When Pb6SSeTe4 (space group P1) is calculated with DFT-PBEsol, the lattice constant a is 4.455 Å, the lattice parameter b is 8.904 Å and the unit-cell edge length c is 9.952 Å. We ran DFT-HSE06 on Al3 Ga1 Sb4 (space group Pm, No. 6) and found that its theoretical widest DOS gap near the Fermi level EF is 1.172 eV and its theoretical energy gap between occupied and unoccupied states is 1.172 eV. When the Cu1 Pt2 Sc4 Zn1(11-20) surface (space group R-3m, No. 166) (11.5 Å film) is calculated with r2SCAN+SOC (remark: doubtful: it includes the strain energy of another functional's geometry), the surface energy γ is 1.35 J/m². We ran vdW-DF3-opt1 on the barium triselenide(001) surface (space group Cmcm, No. 63) (11.7 Å film) and found that its theoretical bandgap is 0.62 eV. Measurements on bulk BaSe3 (P-421m) find a band gap of 1.6 eV (powder, optical absorption edge). We ran DFT-HSE06 on O6 Si2 Zr1 (space group C2/c, No. 15) and found that its enthalpy of formation is -3.12 eV per atom. When Ge replacing Nb in A15 niobium stannide (space group Pm-3n, No. 223) (1 in 24) is calculated with rMS-RPBEl, the DOS within ~0.4 eV of EF is 0.922 states/eV per atom. When the Mo6 Nb5 Ti1(001) surface (space group Immm, No. 71) (6.8 Å film) is calculated with PET-MAD-S 1.6 (machine-learned potential), the surface energy γ is 2.61 J/m². When Zr2FeIn (space group P4/mmm) is calculated with DFT-PBEsol (remark: doubtful), the avg. Fermi velocity vF is 2.842 10⁵ m/s. We ran mBEEF on W replacing Ta in Ga1 Ni6 Ta1 (space group P4/mmm, No. 123) (1 in 4) (remark: doubtful: it includes the strain energy of another functional's geometry) and found that its substitution energy E_sub is 1.36 eV. When a neutral missing Sc atom (site 3 of 6) in Ga1 N8 Sc6 Y1 (space group Pmm2, No. 25) (32-atom cell) is calculated with HISS (remark: doubtful), the net spin magnetic moment per cell is 3 μB. We ran rev-vdW-DF2 on Ti3S2SeTe3 (space group R3) and found that its DOS within ~0.4 eV of EF is 0.538 states/eV per atom. When Pd replacing Ru in Ge1 P1 Ru2 Sr1 (space group I4mm, No. 107) (1 in 10) is calculated with optPBE-vdW, the DOS within ~0.4 eV of EF is 0.381 states/eV per atom. When Sb replacing S in N2 S1 Ti2 (space group P63/mmc, No. 194) (1 in 6) is calculated with DFT-r2SCAN, the lattice constant a is 3.397 Å, the unit-cell edge length c is 12.49 Å, the average bond length at the dopant site (12 nearest neighbors) is 2.955 Å and the relative variation of the volume per atom is 3.428 %. We ran TM on Y replacing In (4-fold site) in indium monotelluride (space group I4/mcm, No. 140) (1 in 16) (remark: doubtful: it includes the strain energy of another functional's geometry) and found that its substitution energy E_sub is -2.06 eV. When Fe4 Mn3 (space group C2/m, No. 12) is calculated with DFT-HSE06, the DOS within ~0.2 eV of EF is 0.421 states/eV per atom, the spin polarization near the Fermi level is -56.04 % and the largest atomic spin magnetic moment is 3.602 μB. We ran DFT (LDA) on As1 Ir1 Te1 (space group Pca21, No. 29) (remark: doubtful: it includes the strain energy of another functional's geometry) and found that its enthalpy of formation is -0.47 eV per atom.